First-principles data

formula & space group & theory & heat of formation [eV atom⁻¹] & experimental value \\
\hline
Co3S4 & Fd-3m & rev-vdW-DF2 & -0.54 & formation enthalpy = -0.53 eV/atom (298 K, thermochemical tables) \\
ilmenite magnesium metatitanate & - & PBEsol & -3.03 & formation enthalpy = -1573.6 kJ/mol \\
calcium tetraborate & P2$_1$/c & r2SCAN0 & -2.86 & formation enthalpy = -798.8 kcal/mol, or -2.887 eV/atom (single crystal, 298 K) \\
Lu5Ge3 & P63/mcm & r2SCAN+rVV10 & -0.90 & formation enthalpy = -745 kJ/mol (give or take 0.023, at 298 K) \\